First-principles data

## hexagonal YbCuSb (P6$_{3}$/mmc)
r2SCAN meta-GGA results
crystal density: 8.89 g/cc
ΔE vs. competing phases: -24 meV atom⁻¹
energy of cohesion: 3.60 eV atom⁻¹

## Ru4SiP (Pmc21), (102) surface
learned potential, on a structure that it relaxed and DFT didn't results
MLIP adsorption energy E$_{ads}$ of N at the MLIP-relaxed geometry: -0.46 eV
MLIP adsorption energy E$_{ads}$ of O at the MLIP-relaxed geometry: -0.24 eV
ΔE$_{ads}$(N*) − ΔE$_{ads}$(O*) (MLFF energies, MLFF-optimised structures): -0.22 eV

## matlockite-type calcium hydride chloride
HSE06 hybrid DFT results
calculated E$_{g}$: 4.94 eV

## Ba3Tb8HgPd4O20 (I4/m)
r2SCAN meta-GGA results
remark: 4f moments left out
magnetization M: 0.00 Bohr magnetons per atom

## tetragonal Dy$_{2}$MgPd$_{2}$ (P4/mbm)
r2SCAN meta-GGA results
E$_{form}$: -0.81 eV atom⁻¹

## (101)-oriented orthorhombic CaLa$_{2}$PtGe$_{2}$ surface (Pnma)
r2SCAN meta-GGA results
specific surface energy: 0.68 J/m^2

## defect chalcopyrite ZnGa2Se4 (I-4)
r2SCAN+rVV10 results
calculated smallest direct gap: 2.02 eV
experiment: band gap = 2.2 eV (defect chalcopyrite, 298 K, approximate)

## ullmannite-type PdSbS (P213), (100) surface
r2SCAN+rVV10 results
work function φ: 4.97 eV

## HfO2: polar orthorhombic HfO2 with 1 La, 1 O, 1 Y and 2 H added, and 2 Hf removed, in charge state −2, structure 19bc73
r2SCAN meta-GGA results
ΔE vs. initial structure: -2.02 eV

## D022 NbPd3 (I4/mmm)
r2SCAN meta-GGA results
mean atomic volume: 15.3 Å^3/atom
experiment: volume = 14.90 Å³/atom (diffraction)

## Al2CO (R-3m)
HSE06 hybrid DFT results
calculated E$_{g}$: 3.06 eV

## cubic CaLuRh$_{2}$ (Fm$\bar{3}$m)
r2SCAN meta-GGA results
crystal density: 9.28 g/cc
ΔE vs. competing phases: 47 meV atom⁻¹
energy of cohesion: 4.99 eV atom⁻¹
density of states at the Fermi level: 0.30 per eV per atom

## Rh deposited on Rh(100) at 490 K at a rate of 0.03 ML/s
PBE hop and exchange barriers with kinetic Monte Carlo results
atoms exchanged into the seed: 0.0 %

## TiNb3Cu2 (P4mm)
r2SCAN meta-GGA results
mean atomic volume: 15.8 Å^3/atom

## chalcopyrite cadmium silicon arsenide
HSE06+D3 results
magnetization M: 0.00 Bohr magnetons per atom

## tetragonal Rb$_{3}$BrCl$_{2}$ (P4/mmm)
r2SCAN+rVV10 results
E$_{form}$: -2.18 eV atom⁻¹